With DFT (PBEsol), we obtain for trigonal AlBN2 (P3m1) (-1.5% strain applied along the [1-100] axis) a bulk modulus K of 259 GPa.
With DFT (PBE), we obtain for Sr2TeSe (P4/mmm) a bulk modulus K of 36 GPa.
With DFT (PBEsol), we obtain for tetragonal Ru2CaP2 (I4/mmm) a bulk modulus K of 126 GPa.
Calculations on SrCdSi (P-6m2) with r2SCAN meta-GGA yield a bulk modulus K of 47 GPa.
With DFT (PBEsol), we obtain for VWC (I-4m2) a bulk modulus K of 249 GPa.
Calculations on AlWMoNi (F-43m) with r2SCAN meta-GGA yield a bulk modulus K of 224 GPa.
Calculations on YScTa2O8 (P2) with PET-OMAD-S (machine-learned potential) yield a bulk modulus K of 124 GPa.
With PET-OMat-S (machine-learned potential), we obtain for trigonal MoNbCN (P3m1) a bulk modulus K of 304 GPa.
Calculations on zinc-blende BeTe (at 4 GPa) with PET-OMAD-S (machine-learned potential) yield a bulk modulus K of 74 GPa. When BeTe (zinc blende (B3), F-43m) at ambient pressure is measured, the bulk modulus is 66.8 GPa (powder, 300 K).
Calculations on tetragonal Al2CuTi (P4/mmm) with DFT (PBEsol) yield a bulk modulus K of 127 GPa.
Calculations on trigonal ordered Ga0.5Al0.5P (P3m1) (biaxially strained by +2% in the (0001) plane) with DFT (PBEsol) yield a bulk modulus K of 75 GPa.
Calculations on rhombohedral ordered In0.5Sc0.5N (R3m) with PET-OMAD-S (machine-learned potential) yield a bulk modulus K of 136 GPa.
Calculations on tetragonal WTaN (P4/nmm) with PET-OMAD-S (machine-learned potential) yield a bulk modulus K of 321 GPa.
Calculations on beta-brass (ZnCu) (Pm-3m) with DFT (PBE) yield a bulk modulus K of 114 GPa. Experimentally, ZnCu (Pm-3m) has a bulk modulus of 116.2 GPa (298 K, adiabatic).
Calculations on cubic InMgLi2 (Fm-3m) with DFT-LDA yield a bulk modulus K of 37 GPa.
Calculations on rock-salt TaC with DFT (PBEsol) yield a bulk modulus K of 347 GPa. As measured, it has a bulk modulus of 330 GPa.
Calculations on wurtzite GaN (P63mc) (+0.8% biaxial strain in the (11-20) plane) with DFT (PBEsol) yield a bulk modulus K of 181 GPa. As measured, unstrained GaN (wurtzite, P63mc) has a bulk modulus of 204 GPa.
With DFT (PBEsol), we obtain for cubic Cs2SiF6 (Fm-3m) a bulk modulus K of 19 GPa.
Calculations on antifluorite Na2S (Fm-3m) with DFT (PBEsol) yield a bulk modulus K of 30 GPa. When it is measured, the bulk modulus is 49.4 GPa (antifluorite).
With DFT (PBEsol), we obtain for PbF2 (Fm-3m) a bulk modulus K of 78 GPa. Experiment gives it a bulk modulus of 60.7 GPa (β).
Calculations on HfRuPtSi2 (I-4m2) with DFT (PBEsol) yield a bulk modulus K of 214 GPa.
With DFT (PBEsol), we obtain for trigonal Al2RhTi (P3m1) a bulk modulus K of 125 GPa.
With DFT (PBEsol), we obtain for cubic AlCu2Li (Fm-3m) a bulk modulus K of 97 GPa.
With PET-OMAD-S (machine-learned potential), we obtain for tetragonal ZrCo2Si2 (I4/mmm) a bulk modulus K of 182 GPa.
With DFT (PBEsol), we obtain for δ-WN (P-6m2) a bulk modulus K of 407 GPa. As measured, it has a bulk modulus of 383 GPa.
With DFT (PBEsol), we obtain for cubic antiperovskite PbSr3O a bulk modulus K of 46 GPa.
Calculations on CuPt (P-6m2) with DFT (PBEsol) yield a bulk modulus K of 227 GPa.
Calculations on Al2PAs (R-3m) with PET-OMat-S (machine-learned potential) yield a bulk modulus K of 96 GPa.
With DFT (PBEsol), we obtain for VFeP (F-43m) a bulk modulus K of 235 GPa.
Calculations on D022 Al3Nb with PET-OMAD-S (machine-learned potential) yield a bulk modulus K of 115 GPa.
With PET-MAD-S 1.6 (machine-learned potential), we obtain for tetragonal RbN3 (P4/mmm) a bulk modulus K of 20 GPa. Measurements on RbN3 (I4/mcm) find a bulk modulus of 24 GPa.
With DFT (PBEsol), we obtain for ZrWC (P3m1) a bulk modulus K of 231 GPa.